Na2ZnSe2 (space group Ibam) by r2SCAN => total magnetic moment per atom 0.00 μ_B/atom
Cd3TeS2 (space group Fdd2) by r2SCAN+rVV10 => total magnetic moment per atom 0.00 μ_B/atom
Cs3LaI6 (space group P42/m) by r2SCAN => total magnetic moment per atom 0.00 μ_B/atom
Ba2TmBiO6 (space group R-3) by r2SCAN (remark: 4f moments left out) => total magnetic moment per atom 0.00 μ_B/atom
perovskite strontium tantalum oxynitride by r2SCAN => total magnetic moment per atom 0.00 μ_B/atom
Zn2WO4 (space group C2/c) by r2SCAN+U+rVV10 => total magnetic moment per atom 0.00 μ_B/atom
rocksalt zirconium nitride (space group Fm-3m) by r2SCANh => total magnetic moment per atom 0.00 μ_B/atom
Cu3ScO6 (space group Cmmm) by r2SCAN => total magnetic moment per atom 0.00 μ_B/atom
Rb2Pb2Se3 (space group I213) by r2SCAN+rVV10 => total magnetic moment per atom 0.00 μ_B/atom
ScNiRh (space group Imma) by r2SCAN => total magnetic moment per atom 0.00 μ_B/atom
Ce3GaN (space group Pm-3m) by r2SCAN (remark: the magnetic order is undecided) => total magnetic moment per atom 0.53 μ_B/atom
Nb12WO33 (space group C2) by r2SCAN => total magnetic moment per atom 0.00 μ_B/atom
Pt3P2S8 (space group P-3m1) by HSE06 => total magnetic moment per atom 0.00 μ_B/atom
Ti5In2Sb (space group I4/mmm) by r2SCAN => total magnetic moment per atom 0.00 μ_B/atom
CoSn(BO3)2 (space group R-3) by r2SCAN+U (remark: the magnetic order is undecided) => total magnetic moment per atom 0.30 μ_B/atom; vs experiment: saturation moment per atom = 0.213 μB (powder, in a saturating field, 1.8 K, saturation magnetization in fields up to 14 T)
Ni5Al6 (space group P-3m1) by r2SCAN => total magnetic moment per atom 0.00 μ_B/atom